Calculated properties

Cu2Ni2AgAuIn4 in Cm / PET-OMat-S (machine-learned potential) / volume 18.0 Å³ per atom
ordered Ge0.5Si0.5C in P-4m2, P = 2 GPa / WC / volume 11.0 Å³ per atom
NbVFe intermetallic in Imma, +2.4% equibiaxial strain in (010) / PBEsol / volume 13.8 Å³ per atom
YHfZr2 intermetallic in P4/mmm / HSE06 / volume 25.0 Å³ per atom
Mg2SnZnO4 in Pmm2 / r2SCAN / volume 11.9 Å³ per atom
Y2ScCu3O6 in C2/m / MACE-MPA-0+D3(BJ) (machine-learned potential) / volume 14.6 Å³ per atom
AlAs (aluminum arsenide), -0.5% equibiaxial strain in (111) / MACE-MPA-0 (machine-learned potential) / volume 23.2 Å³ per atom [lab value: unstrained AlAs (F-43m): volume = 22.67 Å³/atom (diffraction)]
RuGa2Al6 in P-62m / PET-OMat-S (machine-learned potential) / volume 16.3 Å³ per atom
Zn2STe in P3m1, +3% uniaxial strain along [11-20] / Stillinger-Weber (force field) / volume 24.3 Å³ per atom
ordered BaSe0.75Te0.25 in Pmmm / r2SCAN / volume 38.6 Å³ per atom
RbSnInBr4Cl2 in C2, -1.6% biaxial strain in the (001) plane / LDA / volume 33.9 Å³ per atom
Y4NiCu3 in P4/mmm / TM / volume 20.0 Å³ per atom